{"compound": "AlLiMg2Se4", "space_group": "I-42m, no. 121", "method": "WC", "calculated band gap [eV]": 2.7}
{"compound": "Cl", "space_group": "Cmce, no. 64", "system": "+2.25% axial strain in the [100] direction", "method": "MGGAC", "calculated band gap [eV]": 3.6}
{"compound": "ordered In0.4Al0.6P0.8Sb0.2", "space_group": "Cm, no. 8", "method": "HSE06 hybrid DFT", "calculated band gap [eV]": 1.8}
{"compound": "BiMgRaH", "space_group": "P3m1, no. 156", "method": "HSE06 hybrid DFT", "calculated band gap [eV]": 2.0}
{"compound": "In2BaO4", "space_group": "P21/m, no. 11", "system": "biaxially strained by +1.6% in the (100) plane", "method": "TPSSh", "calculated band gap [eV]": 3.1, "experimental value": "unstrained In2BaO4 (monoclinic, P21/c): band gap = 2.8 eV (powder, diffuse reflectance)"}
{"compound": "PtBaSi3", "space_group": "I4mm, no. 107", "method": "WC", "calculated band gap [eV]": 0.0, "experimental value": "band gap = 0 eV (BaNiSn3 type, a metal, no gap)"}
{"compound": "In4Ga3AlAs8", "space_group": "P-4m2", "method": "HSE06 hybrid DFT", "calculated band gap [eV]": 0.9}
{"compound": "RhAuRb2F6", "space_group": "Fm-3m, no. 225", "system": "constrained to the Rb2AgRhF6 lattice", "method": "M08-SO", "calculated band gap [eV]": 6.1}
{"compound": "CoHf4Zr", "space_group": "P4/mmm, no. 123", "system": "+2.4% axial strain in the [001] direction", "method": "GGA-PBEsol", "calculated band gap [eV]": 0.0}
{"compound": "ordered PtS1.5Te0.5", "space_group": "P-1, no. 2", "system": "at 2 GPa", "method": "HSE06 hybrid DFT", "calculated band gap [eV]": 0.0}
{"compound": "C16H8Br8GaS4Se8", "space_group": "C2/c", "system": "-0.5% uniaxial strain along [001]", "method": "HSE06+D3(BJ)", "calculated band gap [eV]": 0.0}
{"compound": "Ti7Ga2O6", "space_group": "C2/m", "method": "HSE06 hybrid DFT", "calculated band gap [eV]": 0.0}
{"compound": "fluorite-type SiO2", "space_group": "Fm-3m", "method": "r²SCAN+D3(BJ)", "calculated band gap [eV]": 2.7, "experimental value": "SiO2 (phase not stated): band gap = 9.0 eV (300 K)"}
{"compound": "InRh2Mn", "space_group": "P4/mmm, no. 123", "system": "biaxially strained by -1% in the (001) plane", "method": "HSE06 hybrid DFT", "calculated band gap [eV]": 0.0}
{"compound": "W2MoSe6", "space_group": "P-6m2", "method": "PBEsol+DMFT", "calculated band gap [eV]": 0.9}
{"compound": "C4H8N2O2Se", "space_group": "P-1, no. 2", "system": "+3% axial strain in the [010] direction", "method": "r²SCAN+rVV10", "calculated band gap [eV]": 2.6}
{"compound": "rock-salt ScN", "space_group": "Fm-3m, no. 225", "system": "biaxially strained by +1.5% in the (110) plane", "method": "GGA-PBEsol", "calculated band gap [eV]": 0.0, "experimental value": "unstrained ScN (Fm-3m): band gap = 0.9 eV"}
{"compound": "SrO2", "space_group": "I4/mmm, no. 139", "system": "+2% axial strain in the [100] direction", "method": "HSE06 hybrid DFT", "calculated band gap [eV]": 4.5}
{"compound": "AuCa2O2Cl", "space_group": "R-3m, no. 166", "system": "biaxially strained by +1% in the (0001) plane", "method": "rSCAN", "calculated band gap [eV]": 3.3}
{"compound": "Cu3Nb", "space_group": "Pm-3m, no. 221", "system": "constrained to the NbRu3 lattice", "method": "GGA-PBEsol", "calculated band gap [eV]": 0.0}
{"compound": "InAgSb", "space_group": "I4mm, no. 107", "method": "MS-B86bl", "calculated band gap [eV]": 0.0}
{"compound": "AlZn2LiO4", "space_group": "I-42m, no. 121", "method": "r2SCAN meta-GGA", "calculated band gap [eV]": 3.1}
{"compound": "AlSe", "space_group": "I4/mmm, no. 139", "system": "constrained to the InSe lattice", "method": "DFT-LDA", "calculated band gap [eV]": 0.2}
{"compound": "TiSc3O", "space_group": "Pm-3m, no. 221", "system": "constrained to the Sc3SnO lattice", "method": "HSE06 hybrid DFT", "calculated band gap [eV]": 0.0}